Benchmark for ErCuS2 (Pnma)

Volume. Calculations give 20.16 Å³/atom with r2SCAN and 19.92 Å³/atom with r2SCAN+rVV10. Measurements give 20.58 Å³/atom (diffraction).